DFT results

When kesterite copper zinc tin sulfide (biaxial ε$_{∥}$ = +1.2%, (001) plane) is calculated with PBEsol+D3(BJ), the volume is 19 Å³ per atom. In the lab, unstrained Cu2ZnSnS4 (I-4) shows a volume of 20.02 Å³/atom (293 K, diffraction).